First-principles data

orthorhombic ordered Cs₀.₂₅Rb₀.₂₅Li₀.₅I in Imm2, (100) plane strained biaxially by +1% by PBEsol (remark: without LO-TO splitting) -> highest zone-center phonon frequency 325 cm-1
rhombohedral ordered Cd₀.₂₅Zn₀.₇₅S in R3m, P = 3 GPa by PET-OMAD-S (machine-learned potential) (remark: without LO-TO splitting) -> highest zone-center phonon frequency 362 cm-1
huanzalaite (magnesium tungsten oxide), (001) plane strained biaxially by -1% by HSE06 (remark: without LO-TO splitting) -> highest zone-center phonon frequency 950 cm-1; vs experiment: unstrained MgWO4 (P2/c): highest zone-centre phonon 917 cm⁻¹ (Raman spectroscopy)
Rb4SSe in P4/mmm, -1% biaxial strain in the (001) plane by HSE03+SOC (remark: without LO-TO splitting) -> highest zone-center phonon frequency 160 cm-1
calcium metagermanate perovskite in Pnma, (100) plane strained biaxially by -0.75% by PBEsol (remark: without LO-TO splitting) -> highest zone-center phonon frequency 761 cm-1
orthorhombic Ca₂Nb₂O₇ (calcium pyroniobate) in Cmc2₁ by SevenNet-0 (machine-learned potential) (remark: without LO-TO splitting) -> highest zone-center phonon frequency 869 cm-1
Li3Zn in I4/mmm, on the lattice of Pd3Zn by PET-OMAD-S (machine-learned potential) (remark: without LO-TO splitting) -> highest zone-center phonon frequency 434 cm-1
chalcopyrite copper aluminum sulfide in I4̄2d, (110) plane strained biaxially by -3% by HISS (remark: without LO-TO splitting) -> highest zone-center phonon frequency 477 cm-1; vs experiment: unstrained CuAlS2 (I-42d): highest zone-centre phonon 446 cm⁻¹ (single crystal, 300 K, Raman scattering)
Be2SeTe in I-42d, +1.5% biaxial strain in the (100) plane by r²SCAN (remark: without LO-TO splitting) -> highest zone-center phonon frequency 559 cm-1
BSi2P in I-42d by PBEsol (remark: without LO-TO splitting) -> highest zone-center phonon frequency 763 cm-1
chalcopyrite BeGeN₂ by PBEsol (remark: without LO-TO splitting) -> highest zone-center phonon frequency 762 cm-1
monoclinic ordered Ta₅Mo₀.₅W₀.₅ in C2/m, (001) plane strained biaxially by +1.5% by PET-MAD-S 1.6 (machine-learned potential) (remark: without LO-TO splitting) -> highest zone-center phonon frequency 185 cm-1
cubic BaFeO₃ in Pm3̄m, (111)-plane biaxial strain: +2.4%, cell clamped out of plane by PBEsol (remark: without LO-TO splitting) -> highest zone-center phonon frequency 423 cm-1
spinel zinc gallate, +1.5% [110] uniaxial strain by GFN1-xTB (tight binding) (remark: without LO-TO splitting) -> highest zone-center phonon frequency 506 cm-1; vs experiment: unstrained ZnGa2O4 (Fd-3m): highest zone-centre phonon 714 cm⁻¹ (Raman)
tetragonal NbNi₂Si₂ in I4/mmm by r²SCAN (remark: without LO-TO splitting) -> highest zone-center phonon frequency 549 cm-1
tetragonal TiS₂ (titanium(IV) sulfide) in P4₂/mnm, P = 6 GPa by vdW-DF3-opt2 (remark: without LO-TO splitting) -> highest zone-center phonon frequency 435 cm-1